Computed values

Crystal  Space group  Case  Theory  V/N [Å^3/atom]  experimental value
GeHf2  I4/mcm  -1.2% biaxial strain in the (001) plane  BLYP  19.8  -
CHfNZr  P4/mmm  -  r2SCAN  12.3  -
Al2NbRu3  P-3m1  -  PW91  14.5  -
stishovite (O2Si)  -  +1% uniaxial strain along [110]  PBEsol+D3(BJ)  7.9  unstrained O2Si (P42/mnm): volume 7.77 Å³/atom (diffraction)